DFT results

We ran r2SCAN+U on PuNaF5 (P-1) and found that its sizes of spin moments (with spin-orbit coupling, Pu) is 3.33 μB and its net spin moment (with spin-orbit coupling) is 3.85 μB per formula unit.
We ran DFT-r2SCAN on ZnAs (P-1) and found that its interband ε2 (0.5 eV) is 11, its interband ε2 (0.75 eV) is 7.5, its interband ε2 (1 eV) is 6.1, its interband ε2 (1.25 eV) is 5.2, its interband ε2 (1.5 eV) is 6.1 and its interband ε2 (2 eV) is 10.
We ran DFT-r2SCAN on magnesium titanate (MgTiO3) (P-1) and found that its bulk over shear modulus is 2.24, its longitudinal sound speed is 6.52 km/s, its transverse sound speed is 3.45 km/s, its mean sound speed is 3.86 km/s, its Debye temperature is 474 K and its minimum lattice thermal conductivity is 1.3 W/(m K). As measured, MgTiO3 (R-3) has a Debye temperature of 687 K (from elastic constants, from the density and sound velocities measured by Liebermann). As measured, MgTiO3 (ilmenite structure, R-3) has a longitudinal speed of sound of 8.38 km/s (polycrystal) and a transverse speed of sound of 4.49 km/s (polycrystal).
We ran DFT-r2SCAN on RhSc2Si2 (P4/mbm) and found that its states at the Fermi level is 0.57 per eV per atom.
When Ti2RhPt (C2/m) is calculated with DFT-r2SCAN, the mean Bader charge (Ti) is 1.41 e, the mean Bader charge (Rh) is -1.18 e and the mean Bader charge (Pt) is -1.65 e.
We ran DFT-r2SCAN on Pa2BiCs3O9 (P-3m1) and found that its field gradient Vzz (Bi) is 0.36 ×10²¹ V/m², its field gradient's asymmetry (Bi) is 0.00, its quadrupole coupling size (Bi) is 3.64 MHz, its highest NQR line (Bi) is 0.606 MHz, its field gradient Vzz (Pa) is -0.33 ×10²¹ V/m² and its field gradient's asymmetry (Pa) is 0.00.
We ran DFT-r2SCAN on Pt3Ga7 (Im-3m) and found that its mean Bader charge (Pt) is -1.31 e and its mean Bader charge (Ga) is 0.56 e.
We ran DFT-r2SCAN on BaCuP (P63/mmc) and found that its plasma frequency is 1.40 eV, its rms Fermi velocity is 4.11 ×10⁵ m/s, its resistivity times mean free path is 108 ×10⁻¹⁶ Ω m², its lowest plasma frequency is 0.98 eV, its highest plasma frequency is 1.57 eV and its resistivity times mean free path along best axis is 89.7 ×10⁻¹⁶ Ω m².
We ran DFT-r2SCAN on CuSc3C4 (Immm) and found that its nearest neighbours (C–C) is 1.41 Å, its nearest neighbours (Cu–C) is 2.19 Å and its nearest neighbours (Sc–C) is 2.34 Å.
We ran DFT-r2SCAN on Pd2Rh2La3Ge4 (Immm) and found that its states at the Fermi level is 0.59 per eV per atom.
When CuOsF7 (Imma) is calculated with r2SCAN shifted to the HSE06 gap, the onset of direct absorption at 1 per μm is 3.38 eV, the calculated onset above band gap is 0.03 eV, the onset of direct absorption at 10 per μm is 3.52 eV, the direct absorption at 589 nm is 0.00 per μm and the efficiency of an ideal solar cell 0.5 μm thick by direct absorption is 1.8 %.
When Na4Ge2Se5 (P-1) is calculated with r2SCAN+rVV10, the gap slope with pressure is 73.3 meV/GPa, the calculated gap slope with log volume is -1.99 eV, the calculated least direct gap slope with log volume is -1.61 eV and the hydrostatic bulk modulus is 27.2 GPa.
We ran DFT-r2SCAN on ZrSc3O6 (P21/m) and found that its mean Bader charge (Sc) is 2.04 e, its mean Bader charge (Zr) is 2.27 e and its mean Bader charge (O) is -1.40 e.
We ran DFT-r2SCAN on Fe2Y3Si3 (Cmcm) and found that its plasma frequency is 1.76 eV, its rms Fermi velocity is 2.48 ×10⁵ m/s, its resistivity times mean free path is 41.0 ×10⁻¹⁶ Ω m², its lowest plasma frequency is 0.82 eV, its highest plasma frequency is 2.19 eV and its resistivity times mean free path along best axis is 27.3 ×10⁻¹⁶ Ω m².
We ran r2SCAN+U on K4Cu3F10 (I4/mmm) and found that its energy above hull is 21 meV/atom and its density is 3.75 g/cm³.
When Sc4Ni3Ga16 (P4/mmm) is calculated with DFT-r2SCAN, the interband ε2 (3 eV) is 19 and the interband ε2 (5 eV) is 8.9.
We ran r2SCAN+rVV10 on cesium copper tribromide (CsCuBr3) (C2221) and found that its electron density of states mass is 6.1 m_e, its effective density of conduction states at 300 K is 3.8e+20 per cm³, its distance to the next conduction band of its spin is 0.00 eV, its hole mass is 2.3 m_e, its hole density of states mass is 2.3 m_e and its effective density of valence states at 300 K is 8.8e+19 per cm³.
We ran DFT-r2SCAN on NiZr4 (P-1) and found that its mean Bader basin volume (Zr) is 20.6 Å³ and its mean Bader basin volume (Ni) is 20.2 Å³.
We ran DFT-r2SCAN on Ag2Al2SnS6 (C2/m) and found that its volume is 22.0 Å³ per atom.
We ran DFT-r2SCAN on AgIrS2 (R-3m) and found that its mean Bader charge (Ag) is 0.30 e, its mean Bader charge (Ir) is 0.62 e and its mean Bader charge (S) is -0.46 e.
When Ir6V7 (R-3m) is calculated with DFT-r2SCAN, the largest spin moment within a sphere is 1.64 μB.
When Rh2HfSc (P4/mmm) is calculated with DFT-r2SCAN, the resistivity times mean free path along worst axis is 9.25 ×10⁻¹⁶ Ω m².
We ran DFT-r2SCAN on Ni25Si9 (P-3) and found that its mean Bader basin volume (Ni) is 10.8 Å³ and its mean Bader basin volume (Si) is 10.2 Å³.
When Y2NdLi3Se6 (C2/m) is calculated with DFT-r2SCAN, the formation energy is -1.95 eV per atom.